{"formula": "AlHfN2F", "sg": "P-6m2", "case": "(11-20) surface, 11.6 Å film", "xc": "revPBE", "conduction band minimum below the vacuum level [eV]": 3.27}
{"formula": "HfS2", "sg": "P63/mmc", "case": "sheet, 2 layers", "xc": "LDA", "conduction band minimum below the vacuum level [eV]": 6.22}
{"formula": "B2 KCl (110)", "sg": "#221", "case": "15.9 Å film", "xc": "PBE0@PBE", "conduction band minimum below the vacuum level [eV]": 0.68, "measured": "KCl (Fm-3m): electron affinity = 0.38 eV (single crystal, additively coloured crystal with K colloids, 300-450 C, assuming metal work function 2.2 eV, electronic conductivity temperature dependence)"}
{"formula": "VNbO4 (100)", "sg": "#44", "case": "8.0 Å film", "xc": "r2SCAN+rVV10", "conduction band minimum below the vacuum level [eV]": 4.47}
{"formula": "LaBiO2I2", "sg": "P4mm", "case": "sheet, 3 layers", "xc": "r2SCAN+rVV10", "remark": "doubtful", "conduction band minimum below the vacuum level [eV]": 5.95}
{"formula": "HfZrO4", "sg": "I41/a", "case": "(110) surface, 3.6 Å film", "xc": "PBEsol", "conduction band minimum below the vacuum level [eV]": 2.49}
{"formula": "GaN", "case": "(110) film, about 8 Å thick", "xc": "WC", "conduction band minimum below the vacuum level [eV]": 3.95}
{"formula": "α-cristobalite SiO2 (100)", "sg": "#96", "case": "5.0 Å film", "xc": "r2SCAN", "conduction band minimum below the vacuum level [eV]": 2.27, "measured": "SiO2 (amorphous): electron affinity = 0.9 eV (298 K)"}
{"formula": "ordered Sb2S1.5Te1.5", "case": "sheet", "xc": "r2SCAN", "remark": "doubtful", "conduction band minimum below the vacuum level [eV]": 4.14}
{"formula": "wurtzite CdO", "sg": "P63mc", "case": "(11-20) surface, 5.5 Å film", "xc": "HSE03", "conduction band minimum below the vacuum level [eV]": 4.63}
{"formula": "ordered Sc0.5In0.5N (110)", "sg": "#123", "case": "9.0 Å film", "xc": "LDA", "conduction band minimum below the vacuum level [eV]": 3.91}
{"formula": "BiSb3SeTe5", "sg": "#8", "case": "sheet, 1 layer", "xc": "HSE06", "conduction band minimum below the vacuum level [eV]": 4.19}
{"formula": "karrooite (MgTi2O5)", "sg": "#63", "case": "(001) surface, 15.2 Å film", "xc": "PBE", "conduction band minimum below the vacuum level [eV]": 3.94}
{"formula": "Bi2Sb2Se3S3", "sg": "#8", "case": "sheet, 2 layers", "xc": "WC", "remark": "doubtful", "conduction band minimum below the vacuum level [eV]": 5.38}
{"formula": "wurtzite GaSb (11-20)", "case": "10.7 Å film", "xc": "r2SCAN", "conduction band minimum below the vacuum level [eV]": 3.80, "measured": "GaSb (F-43m): electron affinity = 4.06 eV (approximate value)"}
{"formula": "alpha-GeSe", "sg": "#62", "case": "sheet, 1 layer", "xc": "optB86b-vdW", "conduction band minimum below the vacuum level [eV]": 3.48, "measured": "GeSe (Pnma): electron affinity = 4.27 eV (ionisation energy less the band gap)"}